Relaxed structures from a DFT study of Se on P's site in GaP (F-43m)

They can include metastable forms and reference structures, such as a clean host or a free molecule. Learned potentials proposed many of the starting structures, and made any amorphous part.

A periodic cell (Ga27P26Se, charge +1), relaxed in r2SCAN:
54
Lattice="-8.178 0 8.178 0 8.178 8.178 -8.178 8.178 0" pbc="T T T"
Ga -5.449 2.726 2.725
Ga -2.721 5.451 2.734
Ga -0.08 2.82 2.808
Ga -5.359 8.094 2.817
P -4.087 4.084 4.086
P -6.827 6.802 4.101
P -9.546 9.527 4.097
Ga -2.723 2.733 5.451
Ga -5.44 5.45 5.452
Ga -10.903 5.461 5.451
Ga -0.007 5.45 5.452
Ga -8.17 8.186 5.466
Ga -2.722 8.165 5.451
Ga -5.452 10.904 5.471
P -6.836 4.101 6.802
P -9.543 6.82 6.811
P -4.089 6.815 6.818
P -12.255 9.529 6.806
P -6.81 9.541 6.822
P -9.536 12.261 6.818
Ga -5.368 2.819 8.093
Ga -0.088 8.097 8.085
Ga -8.176 5.476 8.178
Ga -2.724 5.451 8.169
Ga -10.889 8.186 8.183
Ga -5.45 8.178 8.178
Ga -8.176 10.904 8.178
Ga -2.745 10.904 8.179
Ga -5.455 13.618 8.183
P -9.55 4.101 9.517
P -12.252 6.802 9.527
P -6.813 6.821 9.541
Se -14.989 9.523 9.543
P -9.533 9.541 9.541
P -4.094 9.541 9.539
P -6.811 12.258 9.54
P -12.25 12.278 9.561
P -9.548 14.981 9.556
Ga -5.45 5.474 10.901
Ga -8.176 8.18 10.901
Ga -2.737 8.187 10.897
Ga -10.883 10.903 10.901
Ga -8.168 13.616 10.896
P -9.533 6.814 12.263
P -6.813 9.54 12.258
P -12.249 9.561 12.283
P -14.967 12.279 12.28
P -9.542 12.277 12.268
P -12.261 14.998 12.268
Ga -5.454 8.187 13.614
Ga -8.174 10.905 13.605
P -9.551 9.565 14.977
P -12.263 12.276 14.99
P -14.974 14.981 14.981

A periodic cell (Ga27P26Se, charge -1), relaxed in r2SCAN:
54
Lattice="-8.178 0 8.178 0 8.178 8.178 -8.178 8.178 0" pbc="T T T"
Ga -5.441 2.749 2.733
Ga -10.902 8.185 2.755
P -4.07 4.112 4.103
P -6.813 6.825 4.085
P -9.527 9.563 4.091
Ga -13.597 8.185 5.449
Ga -8.179 2.736 5.458
Ga -10.901 5.45 5.45
Ga -5.443 5.48 5.469
Ga -8.169 8.195 5.454
Ga -2.67 8.168 5.504
Ga -10.878 10.923 5.472
P -6.81 4.097 6.813
P -9.536 6.823 6.817
P -4.092 6.821 6.84
P -12.261 9.563 6.822
P -6.805 9.553 6.822
P -9.529 12.295 6.823
Ga -0.713 7.43 7.464
Ga -10.895 2.737 8.175
Ga -5.431 2.761 8.171
Ga -8.17 5.461 8.184
Ga -10.899 8.196 8.183
Ga -5.448 8.186 8.186
Ga -8.18 10.919 8.173
Ga -10.906 13.632 8.208
Se -15.09 9.433 9.439
P -9.538 4.096 9.544
P -12.268 6.826 9.539
P -6.804 6.822 9.548
P -9.532 9.554 9.547
P -6.809 12.284 9.541
P -4.08 9.553 9.556
P -12.284 12.249 9.563
P -9.598 14.976 9.619
Ga -8.179 2.763 10.923
Ga -10.883 5.482 10.909
Ga -13.589 8.179 10.942
Ga -8.166 8.188 10.904
Ga -10.907 10.903 10.917
Ga -13.621 13.628 10.911
Ga -8.194 13.642 10.901
P -14.965 12.25 12.25
P -9.512 6.824 12.259
P -12.241 9.53 12.292
P -6.797 9.553 12.273
P -9.529 12.261 12.267
P -12.255 15.007 12.276
Ga -13.613 10.903 13.625
Ga -16.325 13.635 13.623
P -14.913 14.978 14.932
P -9.532 9.619 14.999
P -12.261 12.263 15.002
Ga -13.628 13.644 16.335

A periodic cell (Ga27P26Se, atomic moments summing to 0.4 μB), relaxed in r2SCAN with forces of up to 0.11 eV/Å left:
54
Lattice="-8.178 0 8.178 0 8.178 8.178 -8.178 8.178 0" pbc="T T T"
Ga -5.447 2.722 2.726
Ga -2.723 5.439 2.727
Ga -0.092 2.79 2.803
Ga -5.359 8.069 2.816
P -4.087 4.087 4.087
P -6.829 6.792 4.098
P -9.551 9.531 4.089
Ga -0.013 5.444 5.437
Ga -8.184 8.173 5.449
Ga -2.732 8.164 5.442
Ga -10.907 10.891 5.445
Ga -5.445 5.437 5.454
Ga -5.461 10.901 5.456
P -6.84 4.091 6.801
P -9.55 6.819 6.802
P -4.096 6.816 6.812
P -12.264 9.532 6.799
P -6.823 9.537 6.809
P -9.547 12.266 6.803
Ga -5.37 2.789 8.084
Ga -0.101 8.075 8.075
Ga -2.735 5.444 8.163
Ga -8.188 5.458 8.165
Ga -10.905 8.175 8.168
Ga -5.457 8.178 8.17
Ga -8.19 10.901 8.163
Ga -2.744 10.9 8.17
Ga -5.46 13.613 8.175
P -9.551 4.093 9.513
P -12.257 6.794 9.522
P -6.821 6.814 9.531
Se -14.997 9.5 9.534
P -9.544 9.538 9.528
P -4.095 9.537 9.535
P -12.266 12.272 9.546
P -6.818 12.251 9.535
P -9.555 14.974 9.544
Ga -5.455 5.459 10.896
Ga -8.184 8.179 10.893
Ga -2.735 8.177 10.896
Ga -10.899 10.901 10.891
Ga -8.178 13.612 10.893
P -9.541 6.816 12.254
P -6.818 9.537 12.256
P -12.261 9.559 12.271
P -14.984 12.271 12.264
P -9.546 12.269 12.256
P -12.269 14.997 12.262
Ga -5.456 8.178 13.617
Ga -8.184 10.9 13.607
Ga -10.911 13.63 13.62
P -9.556 9.556 14.972
P -12.274 12.269 14.986
P -14.987 14.974 14.975

A periodic cell (Ga64P63Se, charge +1), relaxed in r2SCAN:
128
Lattice="-10.904 0 10.904 0 10.904 10.904 -10.904 10.904 0" pbc="T T T"
Ga -5.454 5.452 0.001
Ga -5.457 2.731 2.729
Ga -8.175 5.449 2.729
Ga -2.738 5.466 2.734
Ga -5.442 8.17 2.733
Ga -0.096 2.826 2.821
Ga -8.084 10.813 2.82
P -4.089 4.09 4.089
P -6.814 6.816 4.089
P -9.554 9.53 4.102
P -12.28 12.256 4.102
Ga -5.454 0.004 5.45
Ga -8.174 2.732 5.446
Ga -10.902 5.452 5.449
Ga -2.737 2.735 5.463
Ga -5.451 5.455 5.453
Ga -0.008 5.466 5.464
Ga -13.63 8.18 5.452
Ga -8.17 8.17 5.462
Ga -2.727 8.178 5.454
Ga -10.901 10.909 5.47
Ga -5.441 10.898 5.462
Ga -8.181 13.629 5.47
P -6.814 4.09 6.814
P -9.545 6.817 6.814
P -4.088 6.815 6.815
P -12.268 9.541 6.816
P -6.814 9.541 6.816
P -14.992 12.263 6.815
P -9.541 12.268 6.824
P -12.267 14.994 6.816
Ga -5.44 2.734 8.166
Ga -13.631 5.455 8.177
Ga -8.169 5.466 8.165
Ga -2.727 5.455 8.177
Ga -16.356 8.18 8.177
Ga -10.902 8.182 8.179
Ga -5.449 8.178 8.176
Ga -0.007 8.169 8.168
Ga -13.627 10.907 8.18
Ga -8.175 10.903 8.182
Ga -2.736 10.897 8.167
Ga -10.907 13.635 8.183
Ga -5.454 13.63 8.179
Ga -8.179 16.356 8.18
P -9.555 4.106 9.525
P -12.268 6.818 9.539
P -6.814 6.817 9.54
P -14.991 9.541 9.54
P -9.541 9.543 9.541
P -4.089 9.542 9.541
P -17.705 12.255 9.527
P -12.266 12.267 9.541
P -6.815 12.269 9.541
P -14.992 14.994 9.541
P -9.539 14.994 9.541
P -12.267 17.719 9.541
Ga -8.082 2.826 10.807
Ga -0.095 10.813 10.808
Ga -10.901 5.473 10.906
Ga -5.44 5.466 10.896
Ga -13.628 8.182 10.906
Ga -8.175 8.185 10.9
Ga -2.736 8.17 10.896
Ga -16.338 10.909 10.906
Ga -10.902 10.907 10.905
Ga -5.456 10.903 10.901
Ga -13.624 13.635 10.9
Ga -8.178 13.631 10.905
Ga -2.745 13.63 10.906
Ga -10.907 16.353 10.901
Ga -8.181 19.067 10.906
P -12.282 4.106 12.252
P -14.993 6.817 12.263
P -9.541 6.826 12.267
P -17.706 9.53 12.254
P -12.267 9.543 12.266
P -6.815 9.543 12.267
Se -20.445 12.268 12.267
P -14.983 12.269 12.266
P -9.54 12.269 12.267
P -4.098 12.269 12.267
P -17.705 15.008 12.281
P -12.266 14.994 12.268
P -6.815 14.994 12.266
P -14.991 17.721 12.271
P -9.54 17.711 12.267
P -12.279 20.434 12.28
Ga -8.18 5.472 13.627
Ga -10.907 8.185 13.633
Ga -5.454 8.182 13.628
Ga -13.626 10.903 13.633
Ga -8.179 10.907 13.629
Ga -2.743 10.909 13.627
Ga -16.337 13.629 13.627
Ga -10.903 13.631 13.629
Ga -13.628 16.356 13.628
Ga -10.901 19.066 13.627
P -12.267 6.817 14.993
P -14.992 9.541 14.993
P -9.54 9.543 14.993
P -17.705 12.284 15.006
P -12.267 12.269 14.992
P -6.815 12.268 14.992
P -20.43 15.008 15.007
P -14.991 14.996 14.995
P -9.541 14.994 14.992
P -17.717 17.722 14.994
P -12.268 17.72 14.994
P -14.994 20.445 14.993
Ga -8.18 8.182 16.354
Ga -10.907 10.903 16.351
Ga -13.628 13.63 16.354
Ga -16.355 16.359 16.356
P -12.267 9.542 17.718
P -14.992 12.272 17.719
P -9.54 12.269 17.709
P -17.717 14.996 17.72
P -12.269 14.996 17.717
P -20.44 17.721 17.72
P -14.993 17.721 17.719
P -17.718 20.445 17.717
Ga -8.18 10.909 19.064
Ga -10.901 13.63 19.062
P -12.281 12.284 20.43
P -14.994 14.996 20.442
P -17.717 17.72 20.443
P -20.431 20.434 20.432

A periodic cell (Ga64P63Se, charge -1), relaxed in r2SCAN:
128
Lattice="-10.904 0 10.904 0 10.904 10.904 -10.904 10.904 0" pbc="T T T"
Ga -2.724 5.451 2.731
Ga -5.452 8.18 2.726
Ga -0.019 2.757 2.755
Ga -13.635 10.895 2.752
Ga -8.149 10.889 2.754
P -4.09 4.088 4.091
P -6.815 6.814 4.089
P -9.542 9.542 4.085
P -12.262 12.271 4.093
Ga -5.445 5.458 5.458
Ga -8.177 8.18 5.452
Ga -10.902 10.904 5.452
Ga -13.626 13.632 5.453
Ga -8.175 13.627 5.455
P -6.813 4.088 6.814
P -9.541 6.81 6.811
P -4.08 6.819 6.823
P -12.267 9.538 6.814
P -6.815 9.541 6.814
P -14.997 12.264 6.81
P -9.539 12.265 6.815
P -12.263 14.992 6.813
Ga -10.906 2.732 8.177
Ga -8.173 5.451 8.18
Ga -10.903 8.175 8.177
Ga -5.453 8.183 8.189
Ga -19.055 10.895 8.173
Ga -13.633 10.904 8.175
Ga -8.175 10.905 8.179
Ga -2.695 10.896 8.208
Ga -16.354 13.632 8.181
Ga -10.902 13.631 8.178
Ga -13.617 16.352 8.191
P -9.54 4.091 9.539
P -12.267 6.811 9.541
P -6.815 6.809 9.545
P -14.994 9.538 9.541
P -9.541 9.539 9.541
P -17.713 12.271 9.545
P -12.268 12.265 9.54
P -6.812 12.266 9.54
P -14.995 14.992 9.545
P -9.538 14.994 9.538
P -12.265 17.721 9.543
P -4.096 9.539 9.55
Ga -0.701 10.189 10.204
Ga -13.631 2.733 10.902
Ga -8.147 2.757 10.884
Ga -10.903 5.45 10.905
Ga -13.631 8.175 10.905
Ga -8.177 8.178 10.906
Ga -16.355 10.904 10.906
Ga -10.902 10.905 10.905
Ga -5.455 10.896 10.903
Ga -13.629 13.631 10.906
Ga -8.178 13.628 10.899
Ga -16.365 16.344 10.915
Ga -5.458 16.349 10.897
Ga -10.912 16.354 10.896
Ga -13.627 19.084 10.919
Se -20.535 12.177 12.175
P -12.269 4.091 12.268
P -14.996 6.81 12.266
P -9.54 6.812 12.268
P -17.723 9.542 12.266
P -12.267 9.539 12.267
P -6.814 9.536 12.271
P -14.993 12.265 12.269
P -9.539 12.266 12.269
P -4.083 12.261 12.271
P -17.724 14.985 12.278
P -12.27 14.994 12.269
P -6.819 14.99 12.268
P -15.013 17.699 12.267
P -9.545 17.723 12.262
P -12.315 20.421 12.344
Ga -8.176 5.455 13.632
Ga -10.902 8.178 13.632
Ga -13.629 10.904 13.632
Ga -8.176 10.896 13.632
Ga -16.353 13.628 13.633
Ga -10.909 13.629 13.629
Ga -5.449 13.625 13.625
Ga -13.641 16.355 13.631
Ga -8.184 16.36 13.624
Ga -16.355 19.069 13.632
Ga -10.916 19.082 13.632
P -12.262 6.809 14.993
P -14.994 9.541 14.993
P -9.537 9.536 14.994
P -17.716 12.267 14.996
P -12.268 12.267 14.996
P -6.819 12.27 14.99
P -20.434 14.985 14.988
P -14.992 14.986 14.997
P -9.54 14.99 14.989
P -17.716 17.714 14.995
P -12.265 17.709 14.992
P -15.003 20.442 15.002
Ga -5.461 10.893 16.346
Ga -21.797 16.344 16.347
Ga -10.911 16.349 16.35
Ga -13.629 19.077 16.349
Ga -13.619 8.183 16.354
Ga -16.352 10.909 16.359
Ga -10.905 10.897 16.353
Ga -13.638 13.622 16.364
Ga -8.183 13.626 16.359
Ga -16.353 16.353 16.359
Ga -19.079 19.069 16.357
P -12.258 9.54 17.711
P -14.993 12.252 17.72
P -9.536 12.26 17.726
P -17.716 14.986 17.72
P -12.263 14.991 17.713
P -20.445 17.7 17.699
P -14.988 17.716 17.723
P -17.71 20.442 17.709
Ga -16.348 13.623 19.074
Ga -13.629 16.344 19.083
Ga -19.081 16.355 19.071
Ga -21.794 19.084 19.084
Ga -16.362 19.077 19.082
P -12.283 12.343 20.429
P -14.998 14.991 20.449
P -17.719 17.709 20.447
P -20.368 20.42 20.397
Ga -19.08 19.082 21.795

A periodic cell (Ga64P63Se, atomic moments summing to 0.3 μB), relaxed in r2SCAN:
128
Lattice="-10.904 0 10.904 0 10.904 10.904 -10.904 10.904 0" pbc="T T T"
Ga -5.455 2.728 2.732
Ga -8.173 5.446 2.73
Ga -2.731 5.455 2.732
Ga -5.45 8.171 2.731
Ga -0.109 2.818 2.835
Ga -8.079 10.802 2.823
P -4.084 4.087 4.09
P -6.813 6.814 4.09
P -9.553 9.528 4.098
P -12.284 12.253 4.108
Ga -8.172 2.728 5.449
Ga -13.629 8.179 5.45
Ga -5.453 5.446 5.452
Ga -0.005 5.454 5.458
Ga -8.172 8.171 5.455
Ga -2.724 8.174 5.451
Ga -10.907 10.899 5.464
Ga -5.447 10.896 5.457
Ga -13.634 13.628 5.459
Ga -8.181 13.628 5.464
P -6.814 4.087 6.819
P -9.543 6.815 6.814
P -4.088 6.811 6.815
P -12.27 9.538 6.819
P -6.813 9.537 6.814
P -14.993 12.265 6.815
P -9.544 12.264 6.821
P -12.267 14.991 6.811
Ga -5.447 2.724 8.172
Ga -13.63 5.45 8.178
Ga -8.171 5.455 8.172
Ga -16.358 8.179 8.179
Ga -10.904 8.177 8.18
Ga -5.453 8.174 8.18
Ga -0.005 8.17 8.175
Ga -13.629 10.903 8.178
Ga -8.175 10.898 8.18
Ga -2.73 10.895 8.174
Ga -10.91 13.633 8.181
Ga -5.454 13.627 8.179
Ga -13.628 16.35 8.179
Ga -8.178 16.353 8.178
P -9.547 4.1 9.527
P -12.269 6.815 9.54
P -6.815 6.81 9.542
P -14.989 9.537 9.539
P -9.542 9.54 9.542
P -4.087 9.537 9.54
P -17.7 12.253 9.524
P -12.268 12.265 9.54
P -6.814 12.264 9.541
P -14.997 14.991 9.541
P -9.54 14.992 9.54
P -12.267 17.718 9.54
Ga -8.066 2.818 10.798
Ga -0.097 10.8 10.809
Ga -10.905 5.459 10.903
Ga -5.447 5.455 10.9
Ga -13.627 8.177 10.905
Ga -8.174 8.179 10.901
Ga -16.345 10.899 10.901
Ga -10.905 10.903 10.903
Ga -5.455 10.897 10.901
Ga -13.626 13.633 10.898
Ga -8.177 13.629 10.903
Ga -2.737 13.628 10.907
Ga -10.909 16.35 10.899
Ga -5.454 16.353 10.905
Ga -13.631 19.074 10.9
Ga -8.177 19.067 10.903
P -12.282 4.101 12.259
P -14.994 6.815 12.267
P -9.54 6.817 12.267
P -17.709 9.528 12.254
P -12.265 9.54 12.267
P -6.816 9.54 12.268
Se -20.445 12.266 12.267
P -14.987 12.264 12.264
P -9.541 12.267 12.267
P -4.094 12.263 12.27
P -17.702 15.005 12.276
P -12.268 14.992 12.268
P -6.814 14.991 12.267
P -14.992 17.719 12.268
P -9.541 17.71 12.267
P -12.277 20.43 12.279
Ga -8.176 5.459 13.631
Ga -10.907 8.179 13.634
Ga -5.455 8.176 13.63
Ga -13.627 10.898 13.633
Ga -8.177 10.902 13.631
Ga -2.735 10.899 13.633
Ga -16.344 13.628 13.627
Ga -10.906 13.629 13.631
Ga -13.629 16.353 13.629
Ga -10.904 19.067 13.631
P -12.265 6.811 14.993
P -14.994 9.537 14.995
P -9.539 9.54 14.992
P -17.708 12.278 15.004
P -12.267 12.264 14.993
P -6.814 12.264 14.994
P -20.438 15.004 15.008
P -14.992 14.992 14.994
P -9.541 14.991 14.993
P -17.717 17.719 14.995
P -12.268 17.715 14.994
P -14.997 20.442 14.995
Ga -8.177 8.177 16.354
Ga -10.907 10.898 16.353
Ga -5.453 10.903 16.355
Ga -13.629 13.627 16.354
Ga -16.356 16.354 16.355
Ga -10.903 16.353 16.355
P -12.268 9.538 17.721
P -14.992 12.266 17.72
P -9.537 12.263 17.713
P -17.718 14.992 17.72
P -12.267 14.992 17.718
P -20.443 17.72 17.719
P -14.993 17.72 17.719
P -17.716 20.442 17.715
Ga -8.174 10.899 19.072
Ga -10.9 13.628 19.07
P -12.277 12.278 20.435
P -14.994 14.991 20.445
P -17.718 17.715 20.444
P -20.434 20.431 20.436

A periodic cell (Ga27P26Se, charge +1), relaxed in HSE06:
54
Lattice="-8.178 0 8.178 0 8.178 8.178 -8.178 8.178 0" pbc="T T T"
Ga -5.449 2.726 2.725
Ga -2.721 5.451 2.734
Ga -0.08 2.82 2.808
Ga -5.359 8.094 2.817
P -4.087 4.084 4.086
P -6.827 6.802 4.101
P -9.546 9.527 4.097
Ga -2.723 2.733 5.451
Ga -5.44 5.45 5.452
Ga -10.903 5.461 5.451
Ga -0.007 5.45 5.452
Ga -8.17 8.186 5.466
Ga -2.722 8.165 5.451
Ga -5.452 10.904 5.471
P -6.836 4.101 6.802
P -9.543 6.82 6.811
P -4.089 6.815 6.818
P -12.255 9.529 6.806
P -6.81 9.541 6.822
P -9.536 12.261 6.818
Ga -5.368 2.819 8.093
Ga -0.088 8.097 8.085
Ga -8.176 5.476 8.178
Ga -2.724 5.451 8.169
Ga -10.889 8.186 8.183
Ga -5.45 8.178 8.178
Ga -8.176 10.904 8.178
Ga -2.745 10.904 8.179
Ga -5.455 13.618 8.183
P -9.55 4.101 9.517
P -12.252 6.802 9.527
P -6.813 6.821 9.541
Se -14.989 9.523 9.543
P -9.533 9.541 9.541
P -4.094 9.541 9.539
P -6.811 12.258 9.54
P -12.25 12.278 9.561
P -9.548 14.981 9.556
Ga -5.45 5.474 10.901
Ga -8.176 8.18 10.901
Ga -2.737 8.187 10.897
Ga -10.883 10.903 10.901
Ga -8.168 13.616 10.896
P -9.533 6.814 12.263
P -6.813 9.54 12.258
P -12.249 9.561 12.283
P -14.967 12.279 12.28
P -9.542 12.277 12.268
P -12.261 14.998 12.268
Ga -5.454 8.187 13.614
Ga -8.174 10.905 13.605
P -9.551 9.565 14.977
P -12.263 12.276 14.99
P -14.974 14.981 14.981

A periodic cell (Ga27P26Se, net moment 1 μB), relaxed in HSE06 with forces of up to 0.10 eV/Å left:
54
Lattice="-8.178 0 8.178 0 8.178 8.178 -8.178 8.178 0" pbc="T T T"
Ga -5.447 2.722 2.726
Ga -2.723 5.439 2.727
Ga -0.092 2.79 2.803
Ga -5.359 8.069 2.816
P -4.087 4.087 4.087
P -6.829 6.792 4.098
P -9.551 9.531 4.089
Ga -0.013 5.444 5.437
Ga -8.184 8.173 5.449
Ga -2.732 8.164 5.442
Ga -10.907 10.891 5.445
Ga -5.445 5.437 5.454
Ga -5.461 10.901 5.456
P -6.84 4.091 6.801
P -9.55 6.819 6.802
P -4.096 6.816 6.812
P -12.264 9.532 6.799
P -6.823 9.537 6.809
P -9.547 12.266 6.803
Ga -5.37 2.789 8.084
Ga -0.101 8.075 8.075
Ga -2.735 5.444 8.163
Ga -8.188 5.458 8.165
Ga -10.905 8.175 8.168
Ga -5.457 8.178 8.17
Ga -8.19 10.901 8.163
Ga -2.744 10.9 8.17
Ga -5.46 13.613 8.175
P -9.551 4.093 9.513
P -12.257 6.794 9.522
P -6.821 6.814 9.531
Se -14.997 9.5 9.534
P -9.544 9.538 9.528
P -4.095 9.537 9.535
P -12.266 12.272 9.546
P -6.818 12.251 9.535
P -9.555 14.974 9.544
Ga -5.455 5.459 10.896
Ga -8.184 8.179 10.893
Ga -2.735 8.177 10.896
Ga -10.899 10.901 10.891
Ga -8.178 13.612 10.893
P -9.541 6.816 12.254
P -6.818 9.537 12.256
P -12.261 9.559 12.271
P -14.984 12.271 12.264
P -9.546 12.269 12.256
P -12.269 14.997 12.262
Ga -5.456 8.178 13.617
Ga -8.184 10.9 13.607
Ga -10.911 13.63 13.62
P -9.556 9.556 14.972
P -12.274 12.269 14.986
P -14.987 14.974 14.975

A periodic cell (Ga27P26Se, charge -1), relaxed in HSE06:
54
Lattice="-8.178 0 8.178 0 8.178 8.178 -8.178 8.178 0" pbc="T T T"
Ga -5.448 2.747 2.726
Ga -10.906 8.188 2.761
P -4.079 4.108 4.097
P -6.81 6.821 4.087
P -9.532 9.562 4.102
Ga -13.591 8.187 5.446
Ga -8.175 2.737 5.455
Ga -10.897 5.447 5.454
Ga -5.436 5.479 5.473
Ga -8.165 8.195 5.456
Ga -2.67 8.168 5.502
Ga -10.88 10.933 5.473
P -6.812 4.099 6.814
P -9.537 6.827 6.815
P -4.087 6.826 6.847
P -12.251 9.561 6.818
P -6.803 9.557 6.82
P -9.527 12.299 6.826
Ga -0.71 7.433 7.467
Ga -10.896 2.738 8.179
Ga -5.433 2.753 8.168
Ga -8.171 5.466 8.182
Ga -10.897 8.195 8.187
Ga -5.451 8.187 8.187
Ga -8.181 10.92 8.171
Ga -10.905 13.631 8.21
Se -15.111 9.427 9.417
P -9.536 4.1 9.543
P -12.265 6.822 9.543
P -6.803 6.821 9.549
P -9.533 9.558 9.548
P -6.814 12.286 9.537
P -4.082 9.552 9.555
P -12.29 12.242 9.566
P -9.602 14.979 9.624
Ga -8.181 2.753 10.92
Ga -10.88 5.479 10.917
Ga -13.603 8.183 10.928
Ga -8.165 8.189 10.901
Ga -10.908 10.902 10.924
Ga -13.616 13.63 10.914
Ga -8.193 13.642 10.901
P -14.962 12.245 12.244
P -9.505 6.827 12.262
P -12.247 9.523 12.286
P -6.797 9.552 12.271
P -9.528 12.265 12.268
P -12.249 15.003 12.282
Ga -13.607 10.903 13.624
Ga -16.324 13.633 13.626
P -14.909 14.979 14.929
P -9.531 9.623 15.001
P -12.259 12.267 15.005
Ga -13.628 13.643 16.337

A periodic cell (Ga27P26Se, charge +1), relaxed in DD-RSH-CAM:
54
Lattice="-8.178 0 8.178 0 8.178 8.178 -8.178 8.178 0" pbc="T T T"
Ga -5.449 2.726 2.725
Ga -2.721 5.451 2.734
Ga -0.08 2.82 2.808
Ga -5.359 8.094 2.817
P -4.087 4.084 4.086
P -6.827 6.802 4.101
P -9.546 9.527 4.097
Ga -2.723 2.733 5.451
Ga -5.44 5.45 5.452
Ga -10.903 5.461 5.451
Ga -0.007 5.45 5.452
Ga -8.17 8.186 5.466
Ga -2.722 8.165 5.451
Ga -5.452 10.904 5.471
P -6.836 4.101 6.802
P -9.543 6.82 6.811
P -4.089 6.815 6.818
P -12.255 9.529 6.806
P -6.81 9.541 6.822
P -9.536 12.261 6.818
Ga -5.368 2.819 8.093
Ga -0.088 8.097 8.085
Ga -8.176 5.476 8.178
Ga -2.724 5.451 8.169
Ga -10.889 8.186 8.183
Ga -5.45 8.178 8.178
Ga -8.176 10.904 8.178
Ga -2.745 10.904 8.179
Ga -5.455 13.618 8.183
P -9.55 4.101 9.517
P -12.252 6.802 9.527
P -6.813 6.821 9.541
Se -14.989 9.523 9.543
P -9.533 9.541 9.541
P -4.094 9.541 9.539
P -6.811 12.258 9.54
P -12.25 12.278 9.561
P -9.548 14.981 9.556
Ga -5.45 5.474 10.901
Ga -8.176 8.18 10.901
Ga -2.737 8.187 10.897
Ga -10.883 10.903 10.901
Ga -8.168 13.616 10.896
P -9.533 6.814 12.263
P -6.813 9.54 12.258
P -12.249 9.561 12.283
P -14.967 12.279 12.28
P -9.542 12.277 12.268
P -12.261 14.998 12.268
Ga -5.454 8.187 13.614
Ga -8.174 10.905 13.605
P -9.551 9.565 14.977
P -12.263 12.276 14.99
P -14.974 14.981 14.981

A periodic cell (Ga27P26Se, net moment 1 μB), relaxed in DD-RSH-CAM:
54
Lattice="-8.178 0 8.178 0 8.178 8.178 -8.178 8.178 0" pbc="T T T"
Ga -5.447 2.722 2.726
Ga -2.723 5.439 2.727
Ga -0.092 2.79 2.803
Ga -5.359 8.069 2.816
P -4.087 4.087 4.087
P -6.829 6.792 4.098
P -9.551 9.531 4.089
Ga -0.013 5.444 5.437
Ga -8.184 8.173 5.449
Ga -2.732 8.164 5.442
Ga -10.907 10.891 5.445
Ga -5.445 5.437 5.454
Ga -5.461 10.901 5.456
P -6.84 4.091 6.801
P -9.55 6.819 6.802
P -4.096 6.816 6.812
P -12.264 9.532 6.799
P -6.823 9.537 6.809
P -9.547 12.266 6.803
Ga -5.37 2.789 8.084
Ga -0.101 8.075 8.075
Ga -2.735 5.444 8.163
Ga -8.188 5.458 8.165
Ga -10.905 8.175 8.168
Ga -5.457 8.178 8.17
Ga -8.19 10.901 8.163
Ga -2.744 10.9 8.17
Ga -5.46 13.613 8.175
P -9.551 4.093 9.513
P -12.257 6.794 9.522
P -6.821 6.814 9.531
Se -14.997 9.5 9.534
P -9.544 9.538 9.528
P -4.095 9.537 9.535
P -12.266 12.272 9.546
P -6.818 12.251 9.535
P -9.555 14.974 9.544
Ga -5.455 5.459 10.896
Ga -8.184 8.179 10.893
Ga -2.735 8.177 10.896
Ga -10.899 10.901 10.891
Ga -8.178 13.612 10.893
P -9.541 6.816 12.254
P -6.818 9.537 12.256
P -12.261 9.559 12.271
P -14.984 12.271 12.264
P -9.546 12.269 12.256
P -12.269 14.997 12.262
Ga -5.456 8.178 13.617
Ga -8.184 10.9 13.607
Ga -10.911 13.63 13.62
P -9.556 9.556 14.972
P -12.274 12.269 14.986
P -14.987 14.974 14.975

A periodic cell (Ga27P26Se, charge -1), relaxed in DD-RSH-CAM:
54
Lattice="-8.178 0 8.178 0 8.178 8.178 -8.178 8.178 0" pbc="T T T"
Ga -5.446 2.748 2.728
Ga -10.907 8.195 2.763
P -4.077 4.109 4.099
P -6.807 6.824 4.085
P -9.527 9.566 4.099
Ga -13.59 8.193 5.445
Ga -8.172 2.737 5.454
Ga -10.896 5.445 5.455
Ga -5.435 5.481 5.474
Ga -8.164 8.194 5.455
Ga -2.666 8.171 5.505
Ga -10.878 10.932 5.474
P -6.81 4.099 6.815
P -9.537 6.827 6.815
P -4.085 6.827 6.849
P -12.253 9.565 6.823
P -6.803 9.559 6.818
P -9.527 12.303 6.826
Ga -0.703 7.438 7.474
Ga -10.897 2.738 8.183
Ga -5.446 2.742 8.176
Ga -13.628 5.465 8.164
Ga -8.171 5.464 8.181
Ga -10.898 8.194 8.187
Ga -5.453 8.187 8.185
Ga -8.183 10.918 8.169
Ga -10.904 13.631 8.214
Se -15.135 9.4 9.393
P -9.535 4.098 9.545
P -12.267 6.825 9.546
P -6.804 6.819 9.548
P -9.536 9.559 9.548
P -6.815 12.283 9.536
P -4.085 9.552 9.554
P -12.293 12.239 9.564
P -9.598 14.985 9.627
Ga -8.173 2.743 10.907
Ga -10.879 5.481 10.917
Ga -13.612 8.191 10.919
Ga -8.166 8.189 10.898
Ga -10.909 10.901 10.925
Ga -13.616 13.63 10.914
Ga -8.189 13.642 10.901
P -14.964 12.242 12.241
P -9.503 6.829 12.264
P -12.248 9.519 12.286
P -6.798 9.552 12.267
P -9.525 12.265 12.267
P -12.248 15.004 12.283
Ga -13.606 10.903 13.624
Ga -16.32 13.633 13.626
P -14.906 14.985 14.933
P -9.523 9.626 15.008
P -12.261 12.268 15.007
